DFT results

crystal  symmetry  system  functional  remark  calculated smallest direct gap [eV]  experiment
rhombohedral Na2HCl  #166  -  DFT (PBE)  -  4.069  -
trigonal Al3As2Sb  #156  +1% biaxial strain parallel to (0001), zero out-of-plane strain  DFT (r2SCAN)  -  0.748  -
tetragonal Ruddlesden-Popper Hf2Sr3O7  -  under 7.5 GPa pressure  DFT (PBE)  -  3.890  -
monoclinic sodium carbonate  #12  +3.6% equibiaxial strain in (100)  HSE06@PBE  -  5.476  -
Li3NO4  Pnma  -  HSE06@PBE  -  7.477  -
CaCO3  Pnma  +2% biaxial strain in the (010) plane  DFT (r2SCAN)  -  5.282  -
triclinic Au2AgLiCl8  #2  -  HSE06@PBE  -  2.494  -
monoclinic InMgSe2I  #10  -  HSE06@PBE  -  1.465  -
trigonal GeBi3SbTe7  #156  -  rev-vdW-DF2  -  0.318  -
trigonal ordered Cd0.5Hg0.5Te  #156  -  hybrid DFT (HSE06)  -  0.466  -
cubic zirconia  #225  under 4 GPa pressure  hybrid DFT (HSE06)  -  5.580  ZrO2 (monoclinic, P21/c) at ambient pressure: smallest direct gap 5.3 eV (electron energy loss spectroscopy)
rhombohedral Sc2InYO6  #155  -  PBEsol0  -  4.461  -
monoclinic ordered Ge0.625Si0.375  #8  uniaxially strained by +4.5% along [100], zero transverse strain  GFN1-xTB (tight binding)  doubtful: the gap is so narrow that the bands may be crossed or inverted  0.476  -
orthorhombic WSnO5  #31  -1.5% equibiaxial strain in (010)  DFT (PBEsol)  -  1.170  -
KNaNb2O6  R3  -  PBE0  -  6.220  -
rhombohedral AlYN2  #166  -  GW (G₀W₀@PBE)  -  3.033  -
wurtzite gallium phosphide  #186  -  DFT (r2SCAN)  -  1.733  GaP (P63mc): band gap 2.19 eV (nanostructure, film, 10 K, photoluminescence excitation)
ordered GaSe0.5S0.5  -  two-dimensional (2D) nanosheet  HSE06@PBE  -  3.299  -
tetragonal SnZrSr2O6  #83  +2% equibiaxial strain in (001)  hybrid DFT (HSE06)  -  5.431  -
CuAu-ordered AlGaN2  P-4m2  -  HSE06@PBE  -  4.176  -
tetragonal Hf2PbSrO6  #123  -  DFT (r2SCAN)  -  3.887  -
orthorhombic scandium tantalate  #65  -1% equibiaxial strain in (100)  hybrid DFT (HSE06)  -  4.113  -
cubic magnesium antimonide  #224  -  PW91  -  0.272  -
PbSb2O6-type calcium metaantimonate  #162  +1.6% equibiaxial strain in (10-10)  HSEsol  -  4.679  -